First-principles data

| crystal | space group | case | experimental value | functional | bulk modulus [GPa] |
|---|---|---|---|---|---|
| CuMn(HF2)2F2 | P21/c, No. 14 | - | - | r2SCAN+U | 20 |
| HfCo3B | Pm-3m, No. 221 | - | - | r2SCAN | 205 |
| Ac2CdTe4 | Fd-3m, No. 227 | - | - | r2SCAN+rVV10 | 39 |
| TlAgS2 | Pna21 | - | - | r2SCAN+rVV10 | 57 |
| BaCaAlF7 | C2/m, No. 12 | - | - | r2SCAN | 68 |
| TlAuS2 | P3121, No. 152 | - | - | r2SCAN+rVV10 | 31 |
| Tl3TaS4 | I-43m | - | - | r2SCAN | 24 |
| Pd6PtCd2Tl | Cmmm, No. 65 | spin polarization neglected | - | r2SCAN | 149 |
| Be11C4N2 | C2/m, No. 12 | - | - | r2SCAN+rVV10 | 167 |
| TlLuCo2O6 | Pmc21, No. 26 | - | - | r2SCAN | 214 |
| CrB-type TaB | - | - | bulk modulus = 302 GPa (compression measurement) | r2SCAN | 301 |
| PtAu7In2 | Amm2, No. 38 | spin polarization neglected | - | r2SCAN | 141 |
| Eu2C6HS | R3m, No. 160 | - | - | r2SCAN | 103 |
| Hf4NiCu | I422, No. 97 | - | - | r2SCAN | 134 |
| Ni2BeGe2 | Pnma | - | - | r2SCAN | 155 |
| TaIr | Pmma | - | - | PBE | 274 |
| Sc6ZnAlN2 | Fm-3m, No. 225 | - | - | r2SCAN | 115 |
| CaOsB | P63/mmc, No. 194 | - | - | r2SCAN | 124 |
| RbSrAs | P4/nmm, No. 129 | - | - | r2SCAN+rVV10 | 20 |
| Co2Be3 | P-3m1, No. 164 | spin polarization neglected | - | r2SCAN | 143 |
| NbGa5 | P4/mmm, No. 123 | - | - | PBE | 90 |
| ScB3C | Cmmm, No. 65 | - | - | r2SCAN | 168 |
| HfFe3B2 | P6/mmm, No. 191 | spin polarization neglected | - | PBE | 254 |
| Hf2Zr2In | Cmmm, No. 65 | - | - | r2SCAN | 103 |